Simulation summary

crystal  symmetry  system  method  remark  result  lab value
B7O3N5  R3m  (10-14) surface  r²SCAN  -  specific surface energy 1.54 J m-2  -
zinc-blende BAs(210)  -  -  r²SCAN  may be polar  specific surface energy 1.83 J m-2  -
tetragonal LaC2  I4/mmm  -  r2SCAN, at 300 K with vibrations  -  r2SCAN volume at 300 K including vibrational effects 17.33 Å³ per atom  volume = 16.95 Å³/atom (diffraction)
K2NiF6  R-3m  -  r²SCAN  -  volume 13.8 Å³ per atom  -